* Rb4NaLiB2P4 (Cm), on the lattice of K4NaLiB2P4: r²SCAN+rVV10 calculated smallest direct gap 2.282 eV
* BiKMg (P4/nmm): PBEsol calculated smallest direct gap 0.459 eV [expt.: band gap 0.02 eV (single crystal, 5.2 K, scanning tunnelling spectroscopy)]
* Al2Mg3P4 (C2/c): r²SCAN0 calculated smallest direct gap 3.064 eV
* Cu2Sb2O2SSe (P4mm): HSE06+D3(BJ) calculated smallest direct gap 1.401 eV
* lithium orthovanadate (I-43m): r2SCAN calculated smallest direct gap 2.863 eV [expt.: Li3VO4 (Pmn21): optical gap 3.87 eV (single crystal, UV-visible transmission edge)]
* AsGa6P5 (C222), uniaxial strain ε = -0.8% along [010]: GLLB-SC calculated smallest direct gap 2.370 eV
* Bi3S3Sb (P2_1/m), (100)-plane biaxial strain: +1%: HSE06 calculated smallest direct gap 1.022 eV
* rhombohedral sulfur, +2.25% equibiaxial strain in (0001), other strain components zero: HSE06+D3 calculated smallest direct gap 3.510 eV, energy relative to the unstrained structure 1.001 meV per atom, mean biaxial stress (tension positive) 0.333 GPa
* Al5GaInP7 (R3m), (0001)-plane biaxial strain: +1%: revPBE0 calculated smallest direct gap 2.997 eV, energy relative to the unstrained structure 2.489 meV per atom, mean biaxial stress (tension positive) 1.837 GPa
* thallium lead iodide (Cmcm), (001)-plane biaxial strain: +2.4%: HSE06@PBE calculated smallest direct gap 2.730 eV [expt.: unstrained TlPbI3 (Cmcm): band gap 2.25 eV (single crystal)]
* HgSe3Zn2 (P1): EV93 calculated smallest direct gap 0.852 eV
* barium tetragermanate (P321), (11-20)-plane biaxial strain: +1.6%: HSE06 calculated smallest direct gap 5.118 eV
* CsKPdSi2 (P3m1), using the CsRbPdSi2 cell parameters: PBEsol calculated smallest direct gap 0.484 eV
* C4H9N7 (P2_1/m), pressure: 6 GPa: EV93 calculated smallest direct gap 4.676 eV
* Ge5Si3 (R3m), (0001)-plane biaxial strain: +1.5%: v2-sregTM calculated smallest direct gap 0.469 eV
* Zn3Al2Se6 (R3): PBEsol calculated smallest direct gap 1.787 eV
* WS2 (P-6m2): rev-vdW-DF2 calculated smallest direct gap 1.820 eV [expt.: WS2 (P63/mmc): smallest direct gap 1.97 eV (roughly, as the A exciton's energy, at an unstated temperature, by spectroscopic ellipsometry, on exfoliated multilayer flakes)]
* CdO4Sc2 (P-42m): rSCAN calculated smallest direct gap 3.322 eV
* CdCu2SeSnTe3 (Cm), -3% [100] uniaxial strain, lateral dimensions fixed: HSE06 calculated smallest direct gap 0.614 eV
* HgNaSe (C2/m), uniaxial strain ε = +1% along [001]: B3PW91 calculated smallest direct gap 2.328 eV
* C2H6Zn (P21/c), at 1 GPa: HSE06+D3(BJ) calculated smallest direct gap 5.608 eV
* Li2HgSiSe3Te (Cm): PBEsol calculated smallest direct gap 1.029 eV
* Ga6Al2Se5S3 (P3m1): evGW0@r²SCAN calculated smallest direct gap 2.876 eV
* YScN2 (C2/m): TPSS (remark: doubtful: the gap is so narrow that the bands may be crossed or inverted) calculated smallest direct gap 0.687 eV
* NaLiSc2S4 (P3m1), at 16 GPa: sX-LDA calculated smallest direct gap 2.914 eV
* C6H3F3 (C2/c): r²SCAN+D4 calculated smallest direct gap 4.832 eV
* calcium metatantalate (P4/mmm): revTPSS calculated smallest direct gap 2.779 eV
* Al2InN4Sc (Cmmm), pressure: 6 GPa: SCAN+rVV10 calculated smallest direct gap 3.274 eV
* Cs2InSb (P2_1/m), uniaxial strain ε = +1% along [010]: PBEsol calculated smallest direct gap 0.287 eV
* Al3As7Ga4 (C2), C2-ordered, unlike-pair fraction 62%: mBJ calculated smallest direct gap 2.039 eV
* Ga2S2SeTeZn (P1), +1.6% [001] uniaxial strain, lateral dimensions fixed: RS-DDH calculated smallest direct gap 2.397 eV, optical transition energy (median) 5.974 eV
* SbI3Cl8 (P-1): HSE06@PBE calculated smallest direct gap 2.130 eV